crystal	symmetry	case	method	volume per atom [Å³ per atom]	experiment
Ge2Si5C5	Cm, no. 8	-	r²SCAN+D3(BJ)	15.2	-
AgGaSeTe	P-6m2, no. 187	-	PBE+D3(BJ)	27.8	-
Sc2In2AlN5	C2/m, no. 12	-	r2SCAN	11.4	-
Li2TaNbO6	R3	-	PET-OMat-S (machine-learned potential)	10.9	-
LaAlO3	P3m1, no. 156	-	PBE	13.6	LaAlO3 (Pm-3m): volume = 11.08 Å³/atom (diffraction)
AuCuSn2	P-3m1, no. 164	-	PBE	21.5	-
Ga6AlSb7	Cm, no. 8	-	PBE	30.1	-
Ga2AlAs3	P3m1, no. 156	uniaxial strain ε = -1% along [11-20]	GFN1-xTB (tight binding)	23.1	-
SiO2	C2221, no. 20	-2% equibiaxial strain in (001)	PBEsol	13.0	unstrained SiO2 (C2221): volume = 15.08 Å³/atom (diffraction)
ReNiP	F-43m	-	MACE-MPA-0 (machine-learned potential)	13.6	-
Sb2Te3	Pnma, no. 62	-	PET-OMAD-S+D3(BJ) (machine-learned potential)	29.3	Sb2Te3 (R-3m): volume = 31.97 Å³/atom (302 K, diffraction)
WGe2SiO8	P3m1, no. 156	-	MACE-MPA-0+D3(BJ) (machine-learned potential)	22.0	-
BeCd2HgSe4	Pmm2, no. 25	-	PBEsol	25.1	-
Al3SbAs2	P3m1	-3% biaxial strain in the (0001) plane	PBE	24.5	-
In5Al2Sb7	R3m, no. 160	-	PBEsol	33.1	-
RuRhCo2	Cm	-	PBE	12.4	-